## PdBaF$_{6}$ (space group Fm-3m, No. 225)
DD-RSH-CAM results
calculated band gap: 9.1 eV

## cotunnite-type PbBr$_{2}$ (space group Pnma, No. 62)
DFT (LDA) results
calculated band gap: 3.0 eV
measured: band gap = 4.1 eV (8 K, two-photon excitation spectroscopy)

## MoWNbO$_{9}$ (space group P3m1, No. 156)
DFT-PBEsol results
calculated band gap: 0.0 eV

## Ba2LaZrO6 (space group C2/m), -1.6% uniaxial strain along [010]
optB88-vdW results
calculated band gap: 0.0 eV

## Au$_{4}$Sr$_{4}$As$_{3}$P (space group Imm2, No. 44)
DFT-PBEsol results
remark: doubtful: the gap is so narrow that the bands may be crossed or inverted
calculated band gap: 0.0 eV

## Sn$_{2}$HgMgAs$_{3}$P (space group P1, No. 1), +2.25% biaxial strain parallel to (001)
PBEsol0+SOC results
calculated band gap: 1.1 eV

## BaBeSnO4 (space group Cm)
AM05 results
calculated band gap: 2.8 eV

## TlLi$_{2}$PO$_{4}$ (space group I-42m, No. 121)
mBJ results
calculated band gap: 4.8 eV

## RbKBaSrI6 (space group R3)
DFT-HSE06 results
calculated band gap: 5.1 eV

## Al$_{3}$NPAs (space group Imm2, No. 44), uniaxial strain ε = -1% along [010]
r2SCAN0 results
calculated band gap: 2.0 eV

## Ga$_{2}$InBaGe (space group Imm2, No. 44)
HSEsol results
calculated band gap: 0.0 eV

## Cu$_{3}$Ir$_{2}$Pt (space group P-6m2, No. 187), +0.75% biaxial strain parallel to (0001)
DFT-PBEsol results
calculated band gap: 0.0 eV